Simulation summary

Formula	Space group	System	observed	Method	Remark	Result
HfBa2S4	I4/mmm	(100)-plane biaxial strain: +1.5%	unstrained HfBa2S4 (I4/mmm): a = 4.834, c = 15.842 Å (powder X-ray diffraction)	DFT (PBE)	-	lattice constant c 16.02 Å; density 4.850 g/cm³; mean distance to the nearest neighbour 2.702 Å; longest distance from Ba to its first shell of neighbours 3.539 Å; strain normal to the (100) plane -0.636 %
In4PAs3	R3m	uniaxial strain ε = +1.2% along [11-20]	-	DFT (r2SCAN)	-	lattice constant c 41.88 Å; density 5.311 g/cm³; mean distance to the nearest neighbour 2.611 Å; shortest distance from P to its first shell of neighbours 2.563 Å; longest distance from P to its first shell of neighbours 2.609 Å; mean transverse strain -0.328 %
Re2MoO9	P4/mmm	(100)-plane biaxial strain: -2%	-	DFT (PBEsol)	-	lattice constant c 11.10 Å; density 6.543 g/cm³; mean distance to the nearest neighbour 1.853 Å; shortest distance from Mo to its first shell of neighbours 1.848 Å; longest distance from Mo to its first shell of neighbours 1.893 Å; strain normal to the (100) plane 0.360 %
4H-silicon carbide	P63mc	(10-10)-plane biaxial strain: +1%	unstrained SiC (4H, P63mc): a = 3.073, c = 10.05 Å, density = 3.211 g/cm³	DFT (PBEsol)	-	lattice constant c 10.18 Å; density 3.163 g/cm³; mean distance to the nearest neighbour 1.889 Å; shortest distance from Si to its first shell of neighbours 1.888 Å; longest distance from Si to its first shell of neighbours 1.912 Å; strain normal to the (10-10) plane -0.332 %
Zr2BaSrO6	P4/mmm	uniaxial strain ε = +0.75% along [100]	-	DFT (r2SCAN)	-	lattice constant c 8.344 Å; density 5.705 g/cm³; mean distance to the nearest neighbour 2.255 Å; shortest distance from Ba to its first shell of neighbours 2.963 Å; longest distance from Ba to its first shell of neighbours 2.999 Å; mean transverse strain -0.148 %
CdZnSeTe	R3m	-1.2% biaxial strain in the (10-10) plane	-	DFT-LDA	-	lattice constant c 20.80 Å; density 5.975 g/cm³; mean distance to the nearest neighbour 2.539 Å; shortest distance from Zn to its first shell of neighbours 2.507 Å; longest distance from Zn to its first shell of neighbours 2.573 Å; strain normal to the (10-10) plane 1.256 %
RuCuAl2	P4/mmm	-3% biaxial strain in the (100) plane	-	DFT (PBE)	-	lattice constant c 5.550 Å; density 6.940 g/cm³; mean distance to the nearest neighbour 2.569 Å; shortest distance from Al to its first shell of neighbours 2.561 Å; longest distance from Al to its first shell of neighbours 3.166 Å; strain normal to the (100) plane 3.160 %
Ni5Zn2Al3	P4/mmm	-1% biaxial strain in the (100) plane	-	DFT (PBE)	-	lattice constant c 14.62 Å; density 6.951 g/cm³; mean distance to the nearest neighbour 2.491 Å; shortest distance from Zn to its first shell of neighbours 2.506 Å; longest distance from Zn to its first shell of neighbours 2.936 Å; strain normal to the (100) plane 1.653 %
bismuth orthovanadate	P4/nbm	uniaxial strain ε = +2.4% along [100]	unstrained BiVO4 (pucherite, Pbcn): density = 6.57 g/cm³ (calculated from X-ray cell)	DFT (PBEsol)	-	lattice constant c 4.760 Å; density 7.125 g/cm³; mean distance to the nearest neighbour 1.847 Å; shortest distance from Bi to its first shell of neighbours 2.425 Å; longest distance from Bi to its first shell of neighbours 2.483 Å; mean transverse strain -0.738 %
Al2ScYO6	P-3m1	(10-10)-plane biaxial strain: -2.4%	-	DFT (r2SCAN)	-	lattice constant c 11.21 Å; density 4.370 g/cm³; mean distance to the nearest neighbour 1.893 Å; shortest distance from Y to its first shell of neighbours 2.203 Å; longest distance from Y to its first shell of neighbours 2.219 Å; strain normal to the (10-10) plane 2.439 %
yttrium niobate	I-4m2	(100)-plane biaxial strain: +2.4%	unstrained YNbO4 (C2/c): density = 5.52 g/cm³	DFT (PBEsol)	-	lattice constant c 11.20 Å; density 4.538 g/cm³; mean distance to the nearest neighbour 2.019 Å; shortest distance from Y to its first shell of neighbours 2.155 Å; longest distance from Y to its first shell of neighbours 2.182 Å; strain normal to the (100) plane -1.604 %
AuCuIn2Sn4	P-3m1	-0.8% biaxial strain in the (10-10) plane	-	DFT (r2SCAN)	-	lattice constant c 11.62 Å; density 8.069 g/cm³; mean distance to the nearest neighbour 2.790 Å; shortest distance from Au to its first shell of neighbours 2.824 Å; longest distance from Au to its first shell of neighbours 3.007 Å; strain normal to the (10-10) plane 0.879 %
Al2CoFeAs2	R-3m	(11-20)-plane biaxial strain: -2%	-	DFT (PBE)	-	lattice constant c 20.68 Å; density 5.986 g/cm³; mean distance to the nearest neighbour 2.388 Å; shortest distance from Co to its first shell of neighbours 2.368 Å; longest distance from Co to its first shell of neighbours 2.413 Å; strain normal to the (11-20) plane 1.960 %
AgLi5O2S	P4/mmm	uniaxial strain ε = -0.75% along [100]	-	DFT (PBEsol)	-	lattice constant c 8.138 Å; density 2.970 g/cm³; mean distance to the nearest neighbour 2.008 Å; shortest distance from Li to its first shell of neighbours 1.906 Å; longest distance from Li to its first shell of neighbours 2.046 Å; mean transverse strain 0.124 %
Al5V2	P4/mbm	uniaxial strain ε = +1% along [100]	-	DFT (PBEsol)	-	lattice constant c 2.692 Å; density 3.611 g/cm³; mean distance to the nearest neighbour 2.671 Å; shortest distance from Al to its first shell of neighbours 2.649 Å; longest distance from Al to its first shell of neighbours 2.937 Å; mean transverse strain -0.175 %
Sr2PbTiO6	P4mm	-	-	DFT (PBEsol)	doubtful	lattice constant c 9.082 Å